First-principles data

Within DFT-PBE, a neutral Zn vacancy (site 3 of 3) in Mg3Zn5O8 in Amm2, orthorhombic (32-atom host supercell) is found to have a net spin magnetisation per cell of 2 μ_B and a max. atomic spin moment m_s of 0.364 μ_B.

Bi incorporated on the Mo sublattice in 2H-MoSe2 in P63/mmc, hexagonal (+3% biaxial strain in the (0001) plane, 1/8 doping) was studied in PBE+D3(BJ), where its substitution energy E_sub equals 4.6 eV.

a (010)-oriented SnGeO4 surface in Cmmm, orthorhombic (9.8 Å thick) was studied in DFT-PBEsol, where its ionization potential equals 7.2 eV.

Within PBEsol+D3(BJ), a 2D sheet of In8Te2Se5S in Pm, monoclinic (2 ML) (remark: doubtful) is found to have an ionization potential of 5.5 eV.

a (11-20)-oriented BaCaF4 surface in R-3m, rhombohedral (8.3 Å thick) was studied in DFT-PBEsol, where its calculated E_g (direct) equals 5.641 eV.

Sc3In2N5 in C2/m, monoclinic was studied in DFT-PBE, where its calculated largest spacing between adjacent energy levels near the Fermi level equals 1.226 eV and its calculated occupied-unoccupied gap equals 1.226 eV.

a (0001)-oriented LiAg2 surface in P-3m1, trigonal (6.8 Å thick) was studied in DFT-PBE, where its surface energy equals 0.6 J m-2.

Within DFT-r2SCAN, Cu incorporated on the Co sublattice in CaCo2As2 in I4/mmm, tetragonal (with 25% copper) is found to have a DOS near E_F (about ±0.4 eV) of 0.473 states/eV per atom, a spin polarization near the Fermi level of -15.45 %, a net spin magnetisation per cell of 2.822 μ_B and a max. atomic spin moment m_s of 0.983 μ_B.

Within DFT-HSE06, a 2D sheet of BP in P63/mmc, hexagonal (2 ML) is found to have a calculated E_g (direct) of 0.823 eV. Experimentally, BP (F-43m) has a smallest direct gap of 4.25 eV (film, photo- and electroreflectance).

The (100) surface of D023 TiAl3 in I4/mmm (5.8 Å film) was studied in DFT-PBE, where its DOS near E_F (about ±0.2 eV) equals 0.693 states/eV per atom.

a (001)-oriented δ-TiN surface (8.5 Å thick) was studied in DFT-PBE, where its surface energy equals 1.3 J m-2.

Within DFT-PBEsol, a neutral Zn interstitial in Mg2CdZnO4 in P3m1, trigonal (32-atom host supercell) is found to have a largest displacement of a host atom of 1.260 Å.

Within DFT-PBE, SnGeSi2O8 in Pm, monoclinic is found to have a CBM effective mass of 0.29 mₑ.

MoFe2B4 in Immm was studied in LDA (VWN), where its DOS near E_F (about ±0.2 eV) equals 0.571 states/eV per atom, its spin polarization near the Fermi level equals -57.96 % and its max. atomic spin moment m_s equals 0.670 μ_B.

Within SCAN, a 2D sheet of 1T-SnSSe (3 ML) (remark: doubtful) is found to have a CBM depth below vacuum of 5.8 eV.

a (0001)-oriented Pt2Sn3 surface in P63/mmc, hexagonal (6.5 Å thick) was studied in DFT-PBEsol, where its surface energy equals 0.9 J m-2.

Within AM05, a (0001)-oriented hcp Al surface in P63/mmc, hexagonal (11.7 Å thick) is found to have a DOS near E_F (about ±0.2 eV) of 0.428 states/eV per atom.

Within PBE+D3, a neutral Rb interstitial in Rb2Ca2AsSb in P4mm (under +1.5% of biaxial strain in the (001) plane, 24-atom cell, from the pure elements) (remark: doubtful: it includes the strain energy of another functional's geometry) is found to have an E_f of 1.2 eV.

InGa2AsP2 in Cc, monoclinic was studied in PET-OMat-S (machine-learned potential), where its polycrystalline longitudinal sound velocity equals 4.996 km s⁻¹, its transverse elastic wave velocity in the polycrystal equals 2.897 km s⁻¹ and its Debye temperature from elastic constants equals 334.1 K.

a (001)-oriented alpha-MoSi2 surface in I4/mmm, tetragonal (7.9 Å thick) was studied in DFT-PBE, where its surface energy equals 2.3 J m-2.

Within LAK, La2Pd4As3P in Amm2 (remark: doubtful: it includes the strain energy of another functional's geometry) is found to have an E_f of -0.9 eV/atom.

a (11-20)-oriented GaAl2Sb3 surface in P3m1, trigonal (6.5 Å thick) was studied in WC, where its CBM depth below vacuum equals 4.7 eV.

A neutral Al vacancy (next to 4 Al and 2 Au) in Hf4AuAgAl6 in C2/m, monoclinic (36-atom host supercell) was studied in DFT-PBEsol, where its average nearest-neighbor outward relaxation at the defect site equals -0.130 Å and its largest displacement of a host atom equals 0.165 Å.

The (0001) facet of quartz (SiO2) in P3221, trigonal (5.4 Å thick) was studied in MACE-MPA-0 (machine-learned potential), where its surface energy equals 2.2 J m-2. Measurements on SiO2 (quartz, P3121) find a mean surface energy of 0.78 J/m² (powder).